Computed values

With r²SCAN, we obtain for Ta2Co [I4/mcm] (+2% biaxial strain in the (110) plane) a lattice parameter a of 6.077 angstrom, a cell parameter along the c axis of 5.067 angstrom, a density ρ of 14.95 g cm⁻³, a ⟨dNN⟩ of 2.582 angstrom, a d_min(Co–first shell) of 2.533 angstrom and a longest center-to-vertex distance in the Co coordination polyhedron of 2.637 angstrom. In experiments on unstrained Ta2Co (I4/mcm), a = 6.116, c = 4.969 Å (diffraction).
Calculations on C4 Cr1 Mo2 W1 [Pmm2] (Pmm2 ordering, 22% unlike pairs) with r²SCAN yield a lattice parameter a of 2.880 angstrom, a unit-cell parameter b of 5.555 angstrom, a cell parameter along the c axis of 4.962 angstrom, a density ρ of 9.953 g cm⁻³ and a ⟨dNN⟩ of 2.139 angstrom.
Calculations on Cd1 Mg1 P4 Zn4 [C2/m] with r²SCAN yield a lattice parameter a of 14.83 angstrom, a unit-cell parameter b of 3.945 angstrom, a cell parameter along the c axis of 6.833 angstrom, a density ρ of 4.879 g cm⁻³, a ⟨dNN⟩ of 2.483 angstrom and a conventional unit cell angle β of 117.3 °.
Calculations on Mg3Ag2P2S [P4/mmm] (at 16 GPa) with r²SCAN yield a lattice parameter a of 3.694 angstrom, a cell parameter along the c axis of 9.109 angstrom, a density ρ of 5.113 g cm⁻³, a ⟨dNN⟩ of 2.506 angstrom, a d_min(Ag–first shell) of 2.612 angstrom and a longest center-to-vertex distance in the Ag coordination polyhedron of 2.880 angstrom.